Simulation summary

Formula	Space group	Case	Theory	Remark	Result	observed
Pb2CdTe3	#71	(001) surface plane, film thickness 19.9 Å	HISS	-	computed smallest valence-to-conduction band gap at the same k-point 0.870 eV	-
B6As5Sb	#6	silicon on the boron site (site 6 of 6), 1 in every 24 substituted	GGA-PBEsol	doubtful	substitution energy 1.60 eV	-
simple hexagonal graphite (C)	-	neutral vacancy, 72-atom host supercell	rev-vdW-DF2	doubtful	M_tot per cell 0.109 μ_B; max. atomic spin moment ms 0.024 μ_B	-
V2WNi	#123	-	HSE12	-	computed band-gap energy 0.00 eV	-
GaAl2As3	#6	neutral aluminum antisite on the arsenic site (site 6 of 6), supercell size: 24 atoms, reference: pure elements	HSE	doubtful: it includes the strain energy of another functional's geometry	ΔEf 3.80 eV	-
ordered Mg0.2Cd0.4Hg0.4S	#119	(100) surface plane, film thickness 8.3 Å	LDA	doubtful: it includes the strain energy of another functional's geometry	surface energy σ 0.55 J/m²	-
Mg2ZnO3	#139	phosphorus on the oxygen site (next to 2 Mg and 4 Zn), 1 in every 15 substituted	r²SCAN	doubtful: the moment doesn't fit the electron count, so bands are partly filled on this k-mesh	M_tot per cell 0.751 μ_B; max. atomic spin moment ms 0.240 μ_B	-
L10 NiPt	#123	vanadium on the nickel site, 1 in every 16 substituted	r²SCAN	doubtful	average DOS within approximately ±0.4 eV of the Fermi level 1.020 states/eV per atom; electron spin polarization in an energy window around EF -58.83 %; M_tot per cell 17.48 μ_B; max. atomic spin moment ms 1.143 μ_B	-
ordered MgAcGeI0.5Br0.5	#10	-	rev-vdW-DF2	-	formation energy -1.12 eV atom⁻¹	-
Ta3NbRu2	Amm2	-	vdW-DF3-opt2	doubtful: the average over energy may be far from the value at the Fermi level itself, and can even change the other way	average DOS within approximately ±0.4 eV of the Fermi level 0.830 states/eV per atom	-
L10 VPt	-	(110) surface plane, film thickness 9.4 Å	BEEF-vdW	-	average DOS within approximately ±0.2 eV of the Fermi level 1.187 states/eV per atom	-
α-Sr2VO4	I4/mmm	(100) surface, 5.7 Å film	GGA-PBEsol	doubtful	surface energy σ 1.19 J/m²	-
ZrNb3N4	#187	neutral zirconium antisite on the niobium site (site 1 of 2), supercell size: 32 atoms, reference: pure elements	PET-OMAD-S (machine-learned potential)	-	ΔEf -1.19 eV	-
Ti2Fe3Sb2	#160	-	GGA-PBEsol	-	C13 118.1 GPa; C33 308.0 GPa; C44 103.3 GPa; Poisson's ratio (Hill) 0.271; longitudinal acoustic velocity (polycrystalline average) 6.213 km s⁻¹; isotropic aggregate VS 3.483 km s⁻¹	-
ordered In0.75Ga0.125Al0.125N	#156	neutral nitrogen interstitial, 32-atom host supercell	r²SCAN	-	M_tot per cell 1.06 μ_B; max. atomic spin moment ms 0.447 μ_B	-
Ca3Ga2O6	#139	(101) surface plane, film thickness 11.1 Å	r²SCAN	-	ionization energy 5.38 eV	-
Pt2CuAl	I4/mmm	-	MACE-MPA-0 (machine-learned potential)	-	formation energy -0.71 eV atom⁻¹	-
MgGa2GeO6	#15	(100) surface plane, film thickness 8.3 Å	GGA-PBEsol	-	surface energy σ 0.29 J/m²	-
ordered In0.2Ga0.8P0.2Sb0.8	#160	neutral gallium interstitial, 30-atom host supercell	HISS	-	average DOS within approximately ±0.4 eV of the Fermi level 0.169 states/eV per atom	-
Sr3CoC3PN2	#6	-	r²SCAN	-	formation energy -0.61 eV atom⁻¹	-
YNi2Zn4	#136	-	HSE	doubtful: it includes the strain energy of another functional's geometry	formation energy -0.35 eV atom⁻¹	-
Nb2Te3	P21/m	(010) surface, 5.4 Å film	HSE	-	computed band-gap energy 0.67 eV	-
delta-MoN	#186	lithium on the molybdenum site (site 1 of 2), 1 in every 16 substituted	PET-OMAD-S (machine-learned potential)	-	substitution energy -0.41 eV	-
MnAu2Sn6	Immm	(001) surface, 14.3 Å film	optB86b-vdW	-	electron spin polarization in an energy window around EF -27.74 %; max. atomic spin moment ms 2.365 μ_B	-
MgHg2Te3	#9	(010) surface plane, film thickness 6.9 Å	PBEsol+D3(BJ)	-	EA 3.67 eV	-
Cs2SeF2Cl4	#139	neutral vacant selenium site, 36-atom host supercell	r²SCAN	-	greatest distance moved by any host atom 0.902 Å	-
Ti5CN4	#139	-	PET-MAD-S 1.6 (machine-learned potential)	-	Voigt–Reuss–Hill shear modulus 161.4 GPa; Young's modulus (Voigt–Reuss–Hill average) 398.3 GPa; C11 450.8 GPa; C12 193.5 GPa; C13 105.5 GPa; C33 534.0 GPa	Ti5CN4 (alloy, Fm-3m): Young's modulus 451 GPa (298 K, sound velocity)
Sc2HfIr2	#164	-	HSEsol	-	average DOS within approximately ±0.4 eV of the Fermi level 0.514 states/eV per atom	-
TaWSSe3	Cm	Br substituting for Se (site 1 of 6), 1 in 12	r2SCAN+D3(BJ)	-	a-axis lattice constant 26.41 Å; length of lattice vector b 3.336 Å; cell length c 5.780 Å; average distance from the dopant site to its 3 nearest neighbors 2.676 Å; relative change in mean atomic volume 0.216 %	-
AuAlS2	R-3m	neutral S vacancy, 64-atom cell, from the pure elements	MS1	doubtful: it includes the strain energy of another functional's geometry	ΔEf 2.00 eV	-
Ta9VMo6	Cm	far pair	MS-PBEl	-	average DOS within approximately ±0.4 eV of the Fermi level 0.907 states/eV per atom	-
CaCoSb2	#129	-	PBEsol+DMFT	-	maximum dynamically screened moment of a d shell in the paramagnetic state 0.395 μ_B; largest instantaneous d-shell moment m_inst 1.397 μ_B	-